Simulation summary

| compound | space group | method | remark | calculated energy band gap [eV] | lab value |
|---|---|---|---|---|---|
| Li3Co9O16 | P1 | HSE06 hybrid DFT | - | 1.84 | - |
| RbSrCdBr5 | C2/c | HSE06 hybrid DFT | - | 4.60 | - |
| KBe2ScF8 | C2/m | HSE06 hybrid DFT | - | 8.43 | - |
| Ce2W2N5H | Amm2 | HSE06 hybrid DFT | - | 0.00 | - |
| Ti3SnC2 MAX phase | - | HSE06 hybrid DFT | - | 0.00 | - |
| ZnC | P63/mmc | r²SCAN+rVV10 | - | 0.00 | - |
| BaCu2(AsO4)2 | P-1 | HSE06 hybrid DFT | - | 4.08 | - |
| K2MoBr4Cl2 | C2/m | HSE06 hybrid DFT | - | 1.32 | - |
| GdTa7O19 | P-6c2 | HSE06 hybrid DFT | - | 4.80 | - |
| ErMoO4F | P21/c | HSE06 hybrid DFT | 4f levels left out | 5.24 | - |
| BiMnO3 | C2/c | HSE06 hybrid DFT | - | 1.66 | band gap 0.9 eV (monoclinic distorted perovskite, powder, soft X-ray emission and absorption) |
| CePaN2 | R-3m | r2SCAN meta-GGA | - | 0.00 | - |
| Sr4Pd4O11 | Pm | HSE06 hybrid DFT | - | 0.88 | - |
| Ca2AuIn8 | P4/mmm | r2SCAN meta-GGA | - | 0.00 | - |
| Th3NpN6 | R-3 | HSE06 hybrid DFT | - | 2.60 | - |
| Cu6FeSnS8 | F-43m | HSE06 hybrid DFT | - | 0.00 | - |
| TiP3O9 | Cc | HSE06 hybrid DFT | - | 3.05 | - |
| Sn3Te2S | Immm | HSE06 hybrid DFT | - | 0.00 | - |
| Cr2(PO4)(P2O7) | C2/c | HSE06 hybrid DFT | - | 0.45 | - |
| CuV2Se4 | Pm | HSE06 hybrid DFT | - | 0.00 | - |
| K2MnHf2Se6 | C2/m | HSE06 hybrid DFT | - | 2.04 | - |
| K2ThTe3O12 | Pnma | HSE06 hybrid DFT | - | 3.67 | - |
| Sr3Co2IrO9 | C2 | HSE06 hybrid DFT | - | 1.63 | - |
| CsTiSe2S | P-1 | HSE06 hybrid DFT | - | 1.67 | - |